monoclinic Na2Fe2SeS3 (P21, #4) was studied in r²SCAN, where its volume equals 23.9 Å³/atom.

Within r²SCAN, rhombohedral Ba3Sc4O9 (R-3, #148) is found to have a volume of 14.4 Å³/atom.

Within PBE, BaZnSbF (P4/nmm) is found to have a net moment of 0.00 μB/atom.

Within HSE06, orthorhombic LuB2O4F (Amm2, #38) is found to have a calculated least direct gap of 7.07 eV.

Within r²SCAN+U+V, Cr5SBr8 (C2/m) (element: Cr) is found to have a mean U by linear response in r2SCAN of 5.31 eV and a mean V to the ligands by linear response in r2SCAN of 0.19 eV.

orthorhombic CsMgFeF6 (Imma, #74) was studied in r²SCAN+U, where its largest atomic moment equals 4.08 μB, its magnetisation equals 0.00 T and its lead of parallel spins over the best other order equals -32 meV per magnetic atom.

LuNbO4 (P4/nbm) was studied in r²SCAN, where its net moment equals 0.00 μB/atom.

Within PBE, monoclinic Na3Y3I4Br8 (P2/m, #10) is found to have a net moment of 0.00 μB/atom.

Within r²SCAN, monoclinic BaLa(BO3)(CO3) (P21/m, #11) is found to have an energy of formation of -2.85 eV/atom.

Within r²SCAN+U, orthorhombic Cs3CoFeO5 (Cmcm, #63) is found to have a net moment of 0.00 μB/atom.

Within PBE, orthorhombic Cs2CaTiSe4 (Fddd, #70) is found to have a density of 3.37 g/cm³, an energy above competing phases of 77 meV/atom and a cohesive energy of 3.79 eV/atom.

Within r²SCANh, orthorhombic CaTiN2 (Pmmn, #59) is found to have a volume of 13.3 Å³/atom. In experiments on CaTiN2 (Pmmn), the volume is 13.41 Å³/atom (293 K, diffraction).